DFT results

Calculations on HfSSe (R3m, rhombohedral) (in the MoSSe lattice) with DFT (LDA) yield a density of electronic states g(E) within roughly 0.2 eV on either side of the Fermi level of 0.619 states/eV per atom and a mean carrier speed at the Fermi energy of 3.075 10⁵ m/s. With HSE06@PBE, we obtain for ordered Ga₀.₅Al₀.₅N (Pm, monoclinic) (under biaxial strain of +0.75% in the (100) plane) a computed E_g^dir of 3.413 eV. Calculations on NaLiMg2Pd2H6 (P-3m1) with DFT (PBE) yield a mass density of 3.483 g/cm^3, a ⟨d_NN⟩ of 1.862 Å, a lattice parameter a of 5.013 Å and an avg. NN distance at the Mg site (23 neighbors) of 3.097 Å. Calculations on the hafnium osmium silicide HfOsSi (P-62m, hexagonal) with DFT (LDA) yield a density of electronic states g(E) within roughly 0.2 eV on either side of the Fermi level of 0.431 states/eV per atom. Calculations on WSiC2 (Cm) (-0.8% biaxial strain in the (001) plane) with PET-OMat-S (machine-learned potential) yield an average volume per atom of 11.6 Å^3/atom. With vdW-DF2, we obtain for GeSi₂N₄ (Pm, monoclinic) (under biaxial strain of +0.5% in the (100) plane) a computed electronic band gap of 3.66 eV. In the lab, LuAl2 (Fd-3m) shows a = 7.744 Å (powder XRD) and a density of 6.552 g/cm³ (X-ray density). With DFT (r2SCAN), we obtain for cubic Laves phase LuAl₂ a lattice parameter a of 7.706 Å, a mass density of 6.645 g/cm^3 and a ⟨d_NN⟩ of 2.881 Å. Calculations on the hafnium niobium silicide HfNb₃Si₈ (C222, orthorhombic) with PET-MAD-S 1.6 (machine-learned potential) yield an E_form of -0.52 eV atom⁻¹. In the lab, unstrained InN (P63mc) shows a volume of 15.39 Å³/atom (diffraction). Calculations on rock-salt indium nitride (under biaxial strain of +1.6% in the (001) plane) with DFT (PBEsol) yield an average volume per atom of 12.7 Å^3/atom. Calculations on NaNb₄O₅F (P4/mmm, tetragonal) (under biaxial strain of +2% in the (001) plane, other dimensions fixed) with PET-OMAD-S (machine-learned potential) yield an energy relative to the unstrained structure of 14.50 meV per atom and a mean in-plane stress σ_∥ (positive = tensile) of 8.559 GPa. With PET-OMat-S (machine-learned potential), we obtain for ordered PtGe₀.₂₅Si₀.₇₅ (Pm, monoclinic) an average volume per atom of 15.7 Å^3/atom. Calculations on the cobalt zinc silicide Co₃ZnSi₅ (P3m1, trigonal) (under biaxial strain of +1.2% in the (0001) plane) with GFN1-xTB (tight binding) yield an energy relative to the unstrained structure of 2.955 meV per atom and a mean in-plane stress σ_∥ (positive = tensile) of 2.595 GPa.